When AgInSe2 (I-42d) is measured, the volume is 27.27 Å³/atom (diffraction). When AgInSe2 (AISe) [R-3m] is calculated with r2SCAN+rVV10, the V/N is 22.2 Å3/atom. When Ag2ZnGeS3Te [Cm] is calculated with WC, the V/N is 22.7 Å3/atom. In experiments on VTe2 (C2/m), the volume is 24.47 Å³/atom (diffraction). When CdI2-type vanadium(IV) telluride is calculated with HSE06+D3(BJ), the V/N is 23.8 Å3/atom. In the lab, BP (F-43m) shows a volume of 11.68 Å³/atom (diffraction). We ran LDA on zinc-blende boron monophosphide and found that its V/N is 11.3 Å3/atom.